DFT results

Crystal; Symmetry; System; observed; Method; Remark; Result
Sn3S; Pmm2; +1% biaxial strain in the (001) plane; -; DFT-r2SCAN; -; average volume per atom 27.4 Å³ per atom
CsBiF4; C2, no. 5; -; -; DD-r2SCANH; -; calculated electronic band gap 8.31 eV
NbPt3; Pm-3m, no. 221; -; -; PBEsol+D3(BJ); -; "average DOS within approximately ±0.2 eV of the Fermi level 1.291 states/eV per atom; mean Fermi velocity ⟨vF⟩ 2.647 10⁵ m/s; arithmetic mean of the Voigt and Reuss shear moduli 101.6 GPa; VRH Young's modulus 274.3 GPa; elastic tensor component C11 417.3 GPa; elastic tensor component C12 246.8 GPa"
Ca2TaO4; I4/mmm; -; -; DFT (LDA); -; average DOS within approximately ±0.2 eV of the Fermi level 0.348 states/eV per atom
Ni5Ge; C2/m; -; -; DFT-r2SCAN; -; "ρ 9.319 g/cm³; average nearest-neighbor distance 2.468 Å; length of lattice vector a 4.994 Å; unit-cell parameter b 6.921 Å; c 7.549 Å; β (conventional cell) 90.01 degrees"
MgBi2O6; P42/mnm, no. 136; +3% uniaxial strain along [110]; unstrained MgBi2O6 (P42/mnm): a = 4.826, c = 9.719 Å (powder); DFT-r2SCAN; -; "length of lattice vector a 4.930 Å; c 9.677 Å; ρ 7.601 g/cm³; average nearest-neighbor distance 2.093 Å; distance from oxygen to the closest atom in its first coordination shell 2.067 Å; mean lateral strain ε_lat -0.276 %"
ZnP2; R3m; -; -; rev-vdW-DF2; -; "average DOS within approximately ±0.2 eV of the Fermi level 0.325 states/eV per atom; mean Fermi velocity ⟨vF⟩ 9.375 10⁵ m/s"
TiZr2C2; Immm, no. 71; -; -; DFT-HSE06; -; bulk modulus B0 177 GPa
Na2InGaTe4; Pmm2, no. 25; -; -; DFT-HSE06; -; average volume per atom 36.2 Å³ per atom
IrMo7; Fm-3m; -; -; DFT-r2SCAN; -; average volume per atom 15.6 Å³ per atom
ZnNi3O4; Pm-3n, no. 223; -; -; DFT-PBEsol; -; average DOS within approximately ±0.4 eV of the Fermi level 0.328 states/eV per atom
Bi4Ti3O12; I4/mmm; -; -; MS1; doubtful: it includes the strain energy of another functional's geometry; formation energy per atom -2.09 eV atom⁻¹